Computed values

With SCAN+rVV10, we obtain for MgGa2Se3Te [P1] (+0.75% uniaxial strain along [010]) a calculated bandgap of 2.07 eV.
Calculations on Ga4AsPSb2 [I-4] with HSE06 hybrid DFT yield a calculated bandgap of 1.24 eV.
With HSE06 hybrid DFT, we obtain for InGaO3 [R3c] (-0.75% biaxial strain in the (0001) plane) a calculated bandgap of 3.52 eV. In the lab, unstrained InGaO3 (β-Ga2O3 type, C2/m) shows a band gap of 3.3 eV (approximate).
With DD-RSH-CAM, we obtain for ordered Sr$_{0.25}$Ca$_{0.75}$S [Cmmm, orthorhombic] a calculated bandgap of 4.20 eV.
With r2SCAN-L, we obtain for Nb$_{2}$Si [P$\bar{6}$2m, hexagonal] a calculated bandgap of 0.00 eV.
Calculations on CuPt$_{2}$W [P4/mmm, tetragonal] (+1.5% biaxial strain in the (100) plane) with r2SCAN+SOC yield a calculated bandgap of 0.00 eV.
Calculations on inverse Heusler CoMn$_{2}$Si [F$\bar{4}$3m, cubic] with HSE06 hybrid DFT yield a calculated bandgap of 0.00 eV.
With HSE06 hybrid DFT, we obtain for Cu$_{2}$ScLaO$_{2}$Te$_{2}$ [P4mm, tetragonal] (on the lattice of LuScCu2O2Te2) a calculated bandgap of 1.28 eV.
With DFT-LDA, we obtain for GaCu$_{3}$Hf$_{2}$ [R$\bar{3}$m, rhombohedral] a calculated bandgap of 0.00 eV.
Calculations on PbBaI [R$\bar{3}$m, rhombohedral] with HSEsol yield a calculated bandgap of 0.00 eV.
Calculations on Sc5FePo6 [P-31m] with PBEsol+SOC (remark: not the ground state) yield a calculated bandgap of 0.00 eV.
Calculations on ordered Sn$_{0.1}$Si$_{0.9}$ [Imm2, orthorhombic] with MS-B86bl yield a calculated bandgap of 0.46 eV.
Calculations on Hf$_{2}$Te [I4/mmm, tetragonal] (on the lattice of Ti2Te) with HSE06 hybrid DFT yield a calculated bandgap of 0.00 eV.
With HSE12, we obtain for GaP [Cmc2$_{1}$, orthorhombic] a calculated bandgap of 2.45 eV. Experimentally, GaP (phase not stated) has a band gap of 2.26 eV (near room temperature).
With DD-RSH-CAM, we obtain for Zn$_{3}$PbSe$_{2}$Te$_{2}$ [Amm2, orthorhombic] a calculated bandgap of 1.67 eV.
Calculations on SnPb$_{3}$S$_{2}$Se$_{2}$ [Cmmm, orthorhombic] (at 4 GPa) with r2SCAN meta-GGA yield a calculated bandgap of 0.00 eV.
With HSE06 hybrid DFT, we obtain for AuPd$_{2}$W$_{3}$Hf$_{6}$ [Cmmm, orthorhombic] a calculated bandgap of 0.00 eV.
With SOGGA, we obtain for SiHF3 [Cmc21] (at 3 GPa) a calculated bandgap of 8.11 eV.
With optB88-vdW, we obtain for Sr4GeS5 [I4] (at 1 GPa) a calculated bandgap of 2.64 eV.
With HISS, we obtain for PdZr$_{2}$N [P6$_{3}$/mmc, hexagonal] a calculated bandgap of 0.00 eV.
Calculations on YAu2As2 [P-3m1] with HISS+SOC yield a calculated bandgap of 0.00 eV.
Calculations on InZn$_{2}$AgO$_{4}$ [I$\bar{4}$2m, tetragonal] with HISS yield a calculated bandgap of 2.05 eV.
With DFT-LDA, we obtain for 4H-SiC [P6$_{3}$mc, hexagonal] a calculated bandgap of 2.18 eV. Measurements on it find a band gap of 3.26 eV (4H, 300 K).
Calculations on ordered W$_{0.25}$Mo$_{0.75}$S$_{0.25}$Se$_{1.75}$ [P3m1, trigonal] with evGW0@r2SCAN yield a calculated bandgap of 1.10 eV.
Calculations on bcc SeF$_{6}$ [Im$\bar{3}$m, cubic] with GLLB-SC yield a calculated bandgap of 7.86 eV.
With r2SCAN+D3(BJ), we obtain for BeRbBr$_{2}$Cl [Cmc2$_{1}$, orthorhombic] a calculated bandgap of 5.28 eV.
With optB88-vdW, we obtain for In$_{3}$Pd$_{2}$ [P$\bar{3}$m1, trigonal] (+2.4% uniaxial strain along [0001]) a calculated bandgap of 0.00 eV.
Calculations on BeCu2SiSe4 [I-42m] with r2SCANh yield a calculated bandgap of 1.71 eV.
With DFT (PBEsol), we obtain for ordered Ta$_{1.5}$Nb$_{0.5}$WAg [Pmm2, orthorhombic] (on the lattice of Ta3NbW2Ru2) a calculated bandgap of 0.00 eV.
With r2SCAN meta-GGA, we obtain for Mn6InGaC2 [Fm-3m] (+2% uniaxial strain along [001], other dimensions held) a calculated bandgap of 0.00 eV.
Calculations on delafossite CoPdO$_{2}$ [R$\bar{3}$m, rhombohedral] (+2.4% shear strain between [11-20] and [0001]) with OFR2 yield a calculated bandgap of 0.00 eV. Experimentally, unstrained CoPdO2 (delafossite, R-3m) has a band gap of 0 eV (metallic, no gap).
With HSE06 hybrid DFT, we obtain for Ga$_{2}$InSb$_{3}$ [I$\bar{4}$m2, tetragonal] (at 2 GPa) a calculated bandgap of 0.74 eV.